First-principles data

When Ga2PAs (P3m1) (-1.5% isotropic strain within the (0001) plane) is calculated with PET-OMAD-S (machine-learned potential), the cell volume per atom is 20.9 Å^3/atom.
We ran PET-MAD-S 1.6 (machine-learned potential) on GaAs (gallium arsenide) (under 3 GPa) and found that its cell volume per atom is 21.8 Å^3/atom. In the lab, GaAs (F-43m) at ambient pressure shows a volume of 22.59 Å³/atom (diffraction).
We ran SevenNet-l3i5 (machine-learned potential) on Al2Hf3Ba3C2 (P-4m2) (remark: doubtful: it relaxed to a cell whose proportions differ from the given one's by over 8%) and found that its cell volume per atom is 26.1 Å^3/atom.
We ran DFT-PBEsol on ZrSi3O8 (Cmmm) and found that its cell volume per atom is 9.0 Å^3/atom.
We ran PET-MAD-S 1.6 (machine-learned potential) on Ge3Si (P-6m2) and found that its cell volume per atom is 22.2 Å^3/atom.
When Al2GaN3 (I-4m2) is calculated with PET-MAD-S 1.6 (machine-learned potential), the cell volume per atom is 10.8 Å^3/atom.
When Ti2Zr3Al (R32) is calculated with DFT-PBEsol, the cell volume per atom is 19.4 Å^3/atom.
When SnTaS4 (P2/m) is calculated with PBE+D3(BJ), the cell volume per atom is 21.3 Å^3/atom.
We ran MACE-MPA-0 (machine-learned potential) on TaPb2LaO6 (C2/m) (-1.5% isotropic strain within the (001) plane) and found that its cell volume per atom is 15.7 Å^3/atom.
We ran PBE+D3(BJ) on InB3N3P (P3m1) and found that its cell volume per atom is 11.4 Å^3/atom.
When TiSi3O8 (P3) is calculated with SevenNet-l3i5 (machine-learned potential), the cell volume per atom is 18.0 Å^3/atom.
We ran PET-OMat-S+D3(BJ) (machine-learned potential) on AlGa3As4 (Pc) and found that its cell volume per atom is 22.9 Å^3/atom.
When TaTiPb2O6 (P4/mmm) is calculated with DFT-PBEsol, the cell volume per atom is 12.7 Å^3/atom.
We ran PBE+D3(BJ) on Zr4S7Se (Pm) and found that its cell volume per atom is 22.5 Å^3/atom.
When Ru2Cl3Br3 (Pm) is calculated with DFT (LDA), the cell volume per atom is 22.3 Å^3/atom.
We ran DFT-PBE on Ta2O5 (tantalum pentoxide) (Cmmm) and found that its cell volume per atom is 14.1 Å^3/atom. When Ta2O5 (Pmmm) is measured, the volume is 12.73 Å³/atom (diffraction).
When hexagonal Na3P (P63/mmc) is calculated with DFT (LDA), the cell volume per atom is 21.7 Å^3/atom. When Na3P (P63/mmc) is measured, the volume is 23.32 Å³/atom (165 K, diffraction).
We ran DFT-PBE on GaAl3As4 (P-43m) (+1.5% isotropic strain within the (111) plane) and found that its cell volume per atom is 24.2 Å^3/atom.
When MnPtNi6 (P4/mmm) is calculated with DFT (LDA) (remark: doubtful), the cell volume per atom is 10.9 Å^3/atom.
We ran DFT-PBEsol on BiIn6Au2 (P-3m1) and found that its cell volume per atom is 26.2 Å^3/atom.
When NbVSr2O6 (P4/mmm) (-0.75% isotropic strain within the (001) plane) is calculated with PET-OMat-S (machine-learned potential), the cell volume per atom is 13.0 Å^3/atom.
We ran DFT-PBEsol on CaCsI2Br (Pmmm) and found that its cell volume per atom is 40.9 Å^3/atom.
We ran DFT-PBE on Sn5S4Se (Immm) and found that its cell volume per atom is 25.5 Å^3/atom.
When MgZnSn2O6 (R3) is calculated with PBE+D3, the cell volume per atom is 11.9 Å^3/atom.
When AlGaIn2O6 (P-6m2) (-2% isotropic strain within the (11-20) plane) is calculated with MACE-MPA-0 (machine-learned potential), the cell volume per atom is 11.4 Å^3/atom.
When 2H-PbI2 (P-3m1) is calculated with r²SCAN+rVV10, the cell volume per atom is 42.6 Å^3/atom. Experimentally, it has a volume of 41.79 Å³/atom (diffraction).
We ran DFT-PBE on B4NPAs2 (R3m) and found that its cell volume per atom is 11.5 Å^3/atom.
When InGaAl2O6 (R3) (R3 order with 25% unlike pairs) is calculated with DFT (r2SCAN), the cell volume per atom is 9.8 Å^3/atom.
When AlBN2 (R3) is calculated with PBE+D3(BJ), the cell volume per atom is 10.8 Å^3/atom.
We ran DFT-PBE on SiGe (P21/m) (+1% isotropic strain within the (001) plane) and found that its cell volume per atom is 22.4 Å^3/atom.
When ζ-Nb4C3 (uniaxially strained by -1.5% along [11-20]) is calculated with DFT-PBEsol (remark: doubtful: the cells may differ in a second way, such as a distortion that only some of them made, so their differences needn't come from the stated change), the cell volume per atom is 12.1 Å^3/atom.
When VNbTa2O10 (Pm) (-0.8% isotropic strain within the (001) plane) is calculated with DFT (r2SCAN), the cell volume per atom is 13.3 Å^3/atom.